Simulation summary

According to PET-OMat-S (machine-learned potential), PdNi2 (space group P-3m1) has a heat of formation of 0.06 eV/atom.
According to LDA, ZrSi2O6 (space group C222) (at a pressure of 4.5 GPa) (remark: doubtful) has a harmonic mean of the directional hole effective masses of 1.642 mₑ.
According to GW (G₀W₀@PBE), antifluorite Li2Te (at a pressure of 2 GPa) has a calculated Eg^dir of 4.838 eV.
According to PET-MAD-S 1.6+D3(BJ) (machine-learned potential), TiGeSi4N8 (space group F-43m) has a lowest optical-branch frequency at the BZ center (negative for an imaginary mode) of 267.4 cm^-1.
According to GGA-PBEsol, Ga2SbAs (space group P-4m2) has a cell volume per atom of 25.7 Å^3/atom.
According to GGA-PBE, the zinc tin oxide ZnSnO3 (space group C2/m) (+3% [001] uniaxial strain) has a cell volume per atom of 12.9 Å^3/atom.
According to GGA-PBEsol, monoclinic AlGaO3 (+1.6% [100] uniaxial strain) has a cell volume per atom of 10.1 Å^3/atom.
At the non-SCC DFTB (tight binding) level, orthorhombic tridymite (SiO2) (space group C2221) (-2% uniaxial strain along [001]) shows a strain energy per atom of 0.717 meV/atom and a uniaxial stress σ (positive in tension) of -0.894 GPa.
At the LAK level, anti-NiAs-type NbN shows a cell volume per atom of 11.0 Å^3/atom. Experimentally, it has a volume of 10.55 Å³/atom (diffraction).
According to GGA-PBE, the gallium aluminum arsenide Ga2AlAs3 (space group P3m1) (-1.6% (10-10) biaxial strain) has a c-axis length of 9.808 Å, a density of 4.643 g/cc, a ⟨dNN⟩ of 2.465 Å, a shortest Ga nearest-neighbour distance of 2.466 Å, a longest Ga–neighbour distance in the first coordination sphere of 2.492 Å and an εzz (z normal to the (10-10) plane) of 0.989 %.
At the r²SCAN level, KAu2BN2 (space group I4/mmm) shows a cell volume per atom of 15.5 Å^3/atom.
At the PBE+U level, the barium iron vanadium oxide Ba5Fe2V3O14 (space group P-3m1) shows a cell volume per atom of 14.8 Å^3/atom.
At the GGA-PBE level, rock-salt HfC (-3% (001) biaxial strain) shows a density of 13.19 g/cc, a ⟨dNN⟩ of 2.256 Å, a shortest C nearest-neighbour distance of 2.256 Å, a longest C–neighbour distance in the first coordination sphere of 2.356 Å and an εzz (z normal to the (001) plane) of 1.277 %. Measurements on unstrained HfC (Fm-3m) find a density of 12.2 g/cm³ (ceramic, listed as bulk density).
According to PBE+D3(BJ), CuBeCl4 (space group P-4m2) has a density of 2.862 g/cc, a ⟨dNN⟩ of 2.148 Å, a lattice constant a of 3.381 Å, a c-axis length of 10.88 Å and an avg. NN distance at the Be site (4 neighbors) of 2.060 Å.
At the GGA-PBE level, intermetallic AgCu4NiSn2 (space group Amm2) shows an electronic density of states near the Fermi level (within about 0.2 eV) of 0.382 states/eV per atom.
At the revPBE level, the lithium copper oxide Li2CuO2 (space group C2/c) shows an electronic density of states near the Fermi level (within about 0.4 eV) of 0.506 states/eV per atom and a maximum spin magnetic moment on a single atom of 0.000 μB. Measurements on Li2CuO2 (orthorhombic Immm) find an ordered moment of 0.96 μB (for Cu, powder neutron diffraction).
At the GGA-PBEsol level, the magnesium zinc oxide Mg3ZnO4 (space group P4/mmm) shows a cell volume per atom of 9.4 Å^3/atom.
At the GGA-PBE level, GaAlAsSb (space group R3m) (-2% biaxial strain in the (0001) plane) shows a strain energy per atom of 9.127 meV/atom and an average in-plane normal stress (+ tensile, − compressive) of -2.745 GPa.
At the GLLB-SC level, Na2TaNbO6 (space group R3) (remark: doubtful) shows a CBM effective mass of 3.79 mₑ.
At the GGA-PBEsol level, HfGe3O8 (space group Cmmm) shows a cell volume per atom of 10.2 Å^3/atom.
At the WC level, Nb4GeC3 (space group P-43m) shows a heat of formation of 0.15 eV/atom.
At the PW91 level, WFeZn2 (space group P4/mmm) shows an electronic density of states near the Fermi level (within about 0.2 eV) of 0.484 states/eV per atom, a mean Fermi speed of 4.637 10⁵ m/s, a degree of spin polarisation around EF of -2.22 % and a maximum spin magnetic moment on a single atom of 2.451 μB.
At the PBE+D3(BJ) level, the molybdenum rhenium sulfide MoReS4 (space group P-6m2) (at a pressure of 1.5 GPa) shows a lattice constant a of 3.119 Å, a c-axis length of 11.76 Å, a density of 6.876 g/cc, a ⟨dNN⟩ of 2.394 Å, a shortest Mo nearest-neighbour distance of 2.393 Å and a longest Mo–neighbour distance in the first coordination sphere of 2.393 Å.
According to GW (G₀W₀@PBE), AlBN2 (space group P3m1) (-2.4% (0001) biaxial strain) has a calculated Eg^dir of 6.731 eV.